Computed values

Compound  Symmetry  Case  Theory  Remark  Result  lab value
(40-3)-oriented actinium oxide surface  No. 12  -  DFT-PBEsol  -  surface energy σ 0.70 J/m2  -
ZnHg<sub>2</sub>Te<sub>3</sub>  No. 44  gap: G0W0, wavelength: 248, period: 100, width: 30, height: 150  Meep, on r²SCAN with the gap of G0W0@r²SCAN  -  248 nm extinction ratio as a wire-grid polarizer 39.7 dB; wire-grid polarizer transmittance at 248 nm 43 %  -
IrRh<sub>3</sub>Ga<sub>3</sub>Au<sub>7</sub>O<sub>14</sub>  No. 173  temperature: 300, grain: 50  Boltzmann equation in PET-MAD, on a structure that the potential relaxed and DFT didn't  -  average lattice thermal conductivity at 300 K from the Boltzmann transport equation with a machine-learned potential 15.85 W m-1 K-1; κ<sub>L</sub> along the highest-κ<sub>L</sub> direction (BTE, MLIP, 300 K) 18.78 W m-1 K-1; Boltzmann-transport lattice thermal conductivity κ<sub>l</sub> along the poorest-conducting direction at 300 K from a machine-learned force field 14.39 W m-1 K-1; κ<sub>L</sub> anisotropy (max/min) at 300 K from the phonon BTE with an ML potential 1.30; isotopically pure mean κ<sub>L</sub> at 300 K (MLIP, BTE) 16.33 W m-1 K-1; average phonon linewidth-to-frequency ratio at 300 K from the Boltzmann transport equation with a machine-learned interatomic potential 1.05 %  -
Ta<sub>2</sub>Au<sub>3</sub>Cu<sub>3</sub>Te<sub>8</sub>  No. 160  temperature: 300  Boltzmann equation in PET-MAD, on a structure that the potential relaxed and DFT didn't  -  average lattice thermal conductivity at 300 K from the Boltzmann transport equation with a machine-learned potential 2.02 W m-1 K-1; isotopically pure mean κ<sub>L</sub> at 300 K (MLIP, BTE) 2.03 W m-1 K-1; average phonon linewidth-to-frequency ratio at 300 K from the Boltzmann transport equation with a machine-learned interatomic potential 3.17 %; fractional contribution of the wave-like channel to κ<sub>ph</sub> at T = 300 K from the BTE using a machine-learning potential (MLP) 3.16 %; four-phonon scattering rate normalized to the total rate for heat-carrying phonons at 300 K (BTE with MLP force constants) 11.5 %; mean free path above which phonons carry half of the heat at 300 K (Boltzmann transport, machine-learned potential) 134.5 nm  -
cadmium cyanamide  No. 194  -  r²SCAN+D4  -  volume per atom 13.1 Å³ per atom  CdCN2 (R-3m): volume = 13.10 Å³/atom (diffraction)
AgCd2GaTe4  I-42m  temperature: 300, bands: hse06, carriers: electrons, doping: 19  strained cells' levels (r²SCAN, without spin-orbit coupling)  -  electron deformation potential 5.8 eV  -
HgZnSeS  R3m  -  HSE06+D3  -  theoretical band gap E<sub>g</sub> 1.28 eV  -
Cs<sub>2</sub>GeH<sub>3</sub>  No. 156  -  DFT-r2SCAN  -  magnetic moment 0.00 μB/atom  -
NdAsO4  P21/c  -  r²SCAN+rVV10  4f moments left out  magnetic moment 0.00 μB/atom  -
MgDy  No. 221  -  DFT-r2SCAN  -  volume per atom 27.2 Å³ per atom  volume = 27.13 Å³/atom (diffraction)
Be<sub>2</sub>AcSmO<sub>5</sub>  No. 14  -  DFT-r2SCAN  -  volume per atom 11.6 Å³ per atom  -
NbCdBa<sub>2</sub>O<sub>6</sub>  No. 87  -  DFT-r2SCAN  -  magnetic moment 0.10 μB/atom  -
LiCu3Ge2O6  R-3c  temperature: 300  DFT-r2SCAN  -  κ<sub>L</sub> along the highest-κ direction at 300 K (r2SCAN, BTE) 14.55 W m-1 K-1; average lattice thermal conductivity κ<sub>L</sub> at 300 K without isotope scattering (Boltzmann transport equation, r2SCAN) 14.42 W m-1 K-1; Γ<sub>4ph</sub>/Γ<sub>total</sub> of heat-carrying phonons at 300 K (r2SCAN, BTE) 14.0 %; κ-weighted median phonon MFP (r2SCAN, BTE, 300 K) 87.6 nm; lattice thermal conductivity along the a axis at 300 K from the Boltzmann transport equation with r2SCAN 14.55 W m-1 K-1; lattice thermal cond. κ<sub>latt</sub> ∥ b (T = 300 K, r2SCAN, Boltzmann eq.) 14.55 W m-1 K-1  -
gallium nitride  No. 136  -  DFT-r2SCAN  -  κ<sub>L</sub> along the highest-κ direction at 300 K (r2SCAN, BTE) 198.89 W m-1 K-1  -
Zn<sub>15</sub>Mg<sub>2</sub>Y<sub>2</sub>  No. 166  -  DFT-r2SCAN  -  ρ<sub>ph</sub>(300 K) along the best-conducting direction (r2SCAN, SOC-corrected where applicable) 15.87 μΩ cm  -
lead metaniobate  No. 60  -  DFT-HSE06  -  theoretical band gap E<sub>g</sub> 4.25 eV  -
MgCuNaSiS<sub>4</sub>  No. 7  -  DFT-r2SCAN  -  theoretical band gap E<sub>g</sub> 2.78 eV  -
(11-20)-oriented GaInSiSe<sub>2</sub> surface  No. 156  -  r²SCAN+rVV10  -  surface energy σ 0.92 J/m2  -
Pt<sub>18</sub>Pd<sub>15</sub>CdSe<sub>30</sub>  No. 215  -  DFT-r2SCAN  -  heat of formation -0.32 eV atom⁻¹  -
TaTiO<sub>4</sub>  No. 35  -  DFT-r2SCAN  -  heat of formation -3.15 eV atom⁻¹  -
V<sub>4</sub>O<sub>9</sub>  No. 15  -  r²SCAN+U with the gap of HSE06, with independent particles  -  imaginary refractive index k of the film at 248 nm 1.70; refractive index n of the film at 248 nm 2.96  -
TiB<sub>12</sub>  No. 225  -  Meep, on r²SCAN  -  365 nm extinction ratio as a wire-grid polarizer 32.5 dB; wire-grid polarizer transmittance at 365 nm 64 %  -
Zr<sub>4</sub>Hf<sub>3</sub>CeO<sub>16</sub>  No. 119  -  DFT-r2SCAN  -  volume per atom 11.5 Å³ per atom  -
TiMg<sub>2</sub>Cl<sub>6</sub>  No. 58  -  r²SCAN+U+rVV10  -  D<sub>calc</sub> 2.63 g/cm3; energy above the convex hull of competing phases 18 meV per atom  -
(100)-oriented InCd<sub>2</sub>AsS<sub>2</sub> surface  No. 36  -  r²SCAN+rVV10  -  surface energy σ 0.56 J/m2  -
AgMg<sub>4</sub>Ba  No. 51  -  DFT-r2SCAN  -  heat of formation -0.12 eV atom⁻¹  -
ScSbSe3  Pnma  -  DFT-HSE06  -  heat of formation -1.11 eV atom⁻¹  -
vanadium oxyhydroxide  No. 7  -  r²SCAN+U  -  heat of formation -2.00 eV atom⁻¹  -
Nb<sub>2</sub>Au<sub>3</sub>Cu<sub>3</sub>Se<sub>8</sub>  No. 160  -  DFT-HSE06  -  theoretical E<sub>g</sub> (direct) 1.87 eV  -
K4Sr28Sn11Bi28  P-4  -  DFT-HSE06  -  theoretical E<sub>g</sub> (direct) 0.71 eV  -
(111)-oriented Ru<sub>2</sub>Zr<sub>3</sub>Y<sub>2</sub> surface  No. 15  -  DFT-r2SCAN  -  surface energy σ 1.32 J/m2  -
Sr3W5N12  I4132  -  DFT-r2SCAN  -  heat of formation -0.79 eV atom⁻¹  -